Benchmark for C3H7N3O4S (P21/c)

Volume: calculated: r2SCAN+rVV10 9.04 Å³/atom | lab: 9.39 Å³/atom (130 K, diffraction)